DFT results

With PBEsol, we obtain for rock-salt MgSe [#225] (remark: without LO-TO splitting) a top optical phonon of 191 cm-1.
Calculations on antiperovskite Ti3InC [#221] with PBEsol (remark: without LO-TO splitting) yield a top optical phonon of 662 cm-1.
In the lab, unstrained AlP (F-43m) shows a zone-centre TO phonon of 54.6 meV (300 K). With LDA, we obtain for zinc-blende AlP [F-43m] (-0.8% biaxial strain in the (110) plane) (remark: without LO-TO splitting) a top optical phonon of 452 cm-1.
As measured, Sn (β-Sn, I41/amd) has a highest zone-centre phonon of 126.6 cm⁻¹ (Γ5 mode, zero-pressure value of fit to pressure data, Raman spectroscopy). Calculations on β-Sn (+3% (001) biaxial strain) with PBEsol (remark: without LO-TO splitting) yield a top optical phonon of 110 cm-1.
Calculations on Mo2CoNi [Pmmm] with PBEsol (remark: without LO-TO splitting) yield a top optical phonon of 255 cm-1.
With PBEsol, we obtain for WSiC2 [#186] (remark: without LO-TO splitting) a top optical phonon of 781 cm-1.
Calculations on gamma-TiAl [P4/mmm] (at 15 GPa) with r2SCAN (remark: without LO-TO splitting) yield a top optical phonon of 374 cm-1.
When KI (Fm-3m) is measured, the highest zone-centre phonon is 101 cm⁻¹ (film, far-infrared transmission). Calculations on KI [#225] with PBEsol (remark: without LO-TO splitting) yield a top optical phonon of 102 cm-1.
With LDA, we obtain for CaZnSbF [P4/nmm] (remark: without LO-TO splitting) a top optical phonon of 285 cm-1.
Calculations on B2 RuAl [#221] with PBEsol (remark: without LO-TO splitting) yield a top optical phonon of 322 cm-1.
With PBEsol, we obtain for ScInAlN3 [#156] (remark: without LO-TO splitting) a top optical phonon of 663 cm-1.
With PBEsol, we obtain for Ir2P [Fm-3m] (remark: without LO-TO splitting) a top optical phonon of 331 cm-1.
With PBEsol, we obtain for AgCuAl [P3m1] (remark: without LO-TO splitting) a top optical phonon of 297 cm-1.
Calculations on Hf2TaC3 [P-3m1] with LDA (remark: without LO-TO splitting) yield a top optical phonon of 674 cm-1.
Calculations on BaMg2Bi2 [#164] with PET-OMAD-S (machine-learned potential) (remark: without LO-TO splitting) yield a top optical phonon of 217 cm-1.
With PET-OMAD-S (machine-learned potential), we obtain for AuCu3-type ScIn3 (remark: without LO-TO splitting) a top optical phonon of 185 cm-1.
With PBEsol, we obtain for loellingite FeAs2 (+1.5% strain applied along the [100] axis) (remark: without LO-TO splitting) a top optical phonon of 334 cm-1.
Calculations on RuRhAl2 [#123] with PBE (remark: without LO-TO splitting) yield a top optical phonon of 339 cm-1.
Calculations on rock-salt TaC [Fm-3m] with LDA (remark: without LO-TO splitting) yield a top optical phonon of 569 cm-1.
Calculations on ordered AlP0.25As0.75 [#160] with PBEsol (remark: without LO-TO splitting) yield a top optical phonon of 431 cm-1.
With PBEsol, we obtain for NbSiC [#129] (remark: without LO-TO splitting) a top optical phonon of 695 cm-1.
Calculations on InAu2Sb [#187] with PBEsol (remark: without LO-TO splitting) yield a top optical phonon of 163 cm-1.
With PET-OMAD-S (machine-learned potential), we obtain for rock-salt ScSb (at p = 3 GPa) (remark: without LO-TO splitting) a top optical phonon of 231 cm-1.
With PET-OMAD-S (machine-learned potential), we obtain for GaSbBP3 [#156] (remark: without LO-TO splitting) a top optical phonon of 632 cm-1.
When ZrO2 (tetragonal, P42/nmc) at ambient pressure is measured, the highest zone-centre phonon is 648 cm⁻¹ (powder, Raman spectroscopy). Calculations on ZrO2 [P42/nmc] (at 2.5 GPa) with PBEsol (remark: without LO-TO splitting) yield a top optical phonon of 653 cm-1.
As measured, LiI (Fm-3m) has a highest zone-centre phonon of 144 cm⁻¹ (film, far-infrared transmission). Calculations on cubic LiI (+1% strain applied along the [001] axis) with PBEsol (remark: without LO-TO splitting) yield a top optical phonon of 169 cm-1.
Calculations on hexagonal WC [P-6m2] (at 2.5 GPa) with r2SCAN (remark: without LO-TO splitting) yield a top optical phonon of 625 cm-1.
Calculations on CuAu-ordered GaP0.5As0.5 with PBEsol (remark: without LO-TO splitting) yield a top optical phonon of 343 cm-1.
Calculations on LiCoSe2 [#166] with PBEsol (remark: without LO-TO splitting) yield a top optical phonon of 271 cm-1.
Calculations on InAl2N3 [#119] (-4.5% (001) biaxial strain) with PBEsol (remark: without LO-TO splitting) yield a top optical phonon of 782 cm-1.
In experiments on SrF2 (fluorite, Fm-3m) at ambient pressure, the highest zone-centre phonon is 383 cm⁻¹ (300 K). With PBE, we obtain for fluorite-type SrF2 (at p = 3 GPa) (remark: without LO-TO splitting) a top optical phonon of 296 cm-1.
In experiments on unstrained LiZnP (F-43m), the highest zone-centre phonon is 363 cm⁻¹ (Raman scattering). Calculations on LiZnP [F-43m] (-1.5% uniaxial strain along [001]) with PBEsol (remark: without LO-TO splitting) yield a top optical phonon of 397 cm-1.